Computed values

tetragonal NiPdCo in I4mm by EAM (force field) => elastic constant C44 86.24 GPa
tetragonal GaCoMn2N in P4/mmm by LDA (VWN) => electronic density of states near the Fermi level (within about 0.4 eV) 0.927 states/eV per atom, spin polarization ratio near the Fermi energy -2.94 %, highest spin magnetic moment among all atomic sites 1.248 μ_B
BiSb3Se6 in R3m by DFT (LDA) (remark: doubtful: the k-points may have missed a band edge, or a crossing of bands) => calculated maximum bandgap in the neighbourhood of the Fermi energy 0.299 eV, calculated gap between the highest occupied and lowest unoccupied levels 0.299 eV
monoclinic As4S3Se3 in Cm, 2D sheet, thickness of 3 layers by PBE+D3(BJ) => energy of cleavage 0.51 J/m²
α-quartz SiO2 in P3121 by DFT-PBE => V/N 13.4 Å³ per atom; vs experiment: volume = 12.56 Å³/atom (diffraction)
rhombohedral AlGaO3 in R-3 by DFT-PBEsol (remark: doubtful: it includes the strain energy of another functional's geometry) => formation energy -2.62 eV/atom
monoclinic NbBi2Y4SbO14 in C2/m by SevenNet-l3i5+D3(BJ) (machine-learned potential) => compression modulus 151 GPa
Li3Cl2I in I4/mmm, (100) surface, 9.7 Å film by PET-OMAD-S (machine-learned potential) (remark: doubtful: the cell's symmetry or starting geometry may have kept it from a lower structure) => surface energy per unit area 0.22 J/m²